* Cs1 F9 Pu3 [P$\bar{6}$m2, No. 187]: r2SCAN+U average volume per atom 21.9 A^3/atom
* Ga2 Pd3 Sc1 [P6$_{3}$/mmc, No. 194]: r2SCAN average volume per atom 15.9 A^3/atom
* Au3 Ni1 Sc4 [P4/mmm, No. 123]: r2SCAN average volume per atom 18.4 A^3/atom
* Am1 K3 O7 Si2 [Cmcm, No. 63]: r2SCAN average volume per atom 16.2 A^3/atom
* C9H11Cl3N2O5 [P-1]: r2SCAN+rVV10 average volume per atom 10.7 A^3/atom
* I6 Rb1 Tl2 Y1 [R3, No. 146]: r2SCAN+rVV10 average volume per atom 46.5 A^3/atom
* Ca3Al2Ge4 [C2/m]: r2SCAN average volume per atom 22.2 A^3/atom
* In1 Sr2 Zn7 [P$\bar{4}$m2, No. 115]: r2SCAN average volume per atom 20.9 A^3/atom
* Pd2 Sc2 Sn1 [R$\bar{3}$m, No. 166]: r2SCAN average volume per atom 18.3 A^3/atom
* BaSm2NiO5 [Immm]: r2SCAN+U average volume per atom 14.4 A^3/atom; vs expt.: volume 14.36 Å³/atom (diffraction)
* FeIr2Zn [P4/mmm]: r2SCAN average volume per atom 13.5 A^3/atom
* Cr1 Ir3 [P6$_{3}$/mmc, No. 194]: r2SCAN average volume per atom 13.7 A^3/atom
* Al8 La3 Y1 [R3m, No. 160]: r2SCAN average volume per atom 21.9 A^3/atom
* Ga14 In1 Mg1 [Amm2, No. 38]: r2SCAN average volume per atom 18.9 A^3/atom
* Ga3 La2 Sn1 Zn4 [P$\bar{4}$m2, No. 115]: r2SCAN average volume per atom 20.4 A^3/atom
* C$_{6}$H$_{7}$O$_{2}$P [Pna2$_{1}$, No. 33]: r2SCAN+rVV10 average volume per atom 9.5 A^3/atom
* K3 Mn2 O8 [R$\bar{3}$m, No. 166]: r2SCAN+U average volume per atom 15.4 A^3/atom
* Ag2 La1 Mg10 [Fmmm, No. 69]: r2SCAN average volume per atom 22.6 A^3/atom
* Ba1 In4 La1 Sr2 [R$\bar{3}$m, No. 166]: r2SCAN average volume per atom 34.0 A^3/atom
* Cu4 Pd7 Ti1 [P$\bar{3}$m1, No. 164]: r2SCAN average volume per atom 13.9 A^3/atom
* Bi2 La1 [Cmcm, No. 63]: r2SCAN+rVV10 average volume per atom 31.9 A^3/atom
* CaCoCH [P4/nmm, No. 129]: r2SCAN average volume per atom 11.3 A^3/atom
* Bi1 Ga5 In4 [Pmmn, No. 59]: r2SCAN average volume per atom 23.6 A^3/atom
* Cu1 Li1 Se3 Th1 [Cmcm, No. 63]: r2SCAN average volume per atom 24.1 A^3/atom